Formula  Symmetry  Theory  Compression modulus [GPa]  lab value
CrFeGa2Rh4  P4/mmm, #123  r2SCAN  215  -
TiAlSi  Cmcm  r2SCAN  128  -
CuHfMnS4  Imma, #74  r2SCAN  82  -
C4H18CaCl2O8  C2/c  r2SCAN+rVV10  22  -
GeTa2  Pnma, #62  r2SCAN  210  -
La2P3Pt7Sc  I-4m2, #119  r2SCAN  167  -
Pd5InAl2  I4/mmm  r2SCAN  159  -
NiTiO3  P1  r2SCAN+U  200  -
HoTe3  Cmcm, #63  r2SCAN+rVV10  47  -
C2SZr3  P63/mmc, #194  r2SCAN  187  -
La5NiSn2  Pbam, #55  r2SCAN  49  -
Al3Tb  R-3m, #166  r2SCAN  77  -
FGaO  P41212, #92  r2SCAN  94  -
γ-Ge3N4  Fd-3m  r2SCAN  247  bulk modulus = 322 GPa (laser ultrasonics)
C14H12N4PbS2  Pc, #7  r2SCAN+rVV10  14  -
AgO8Pd6Y  Pm-3, #200  r2SCAN  188  -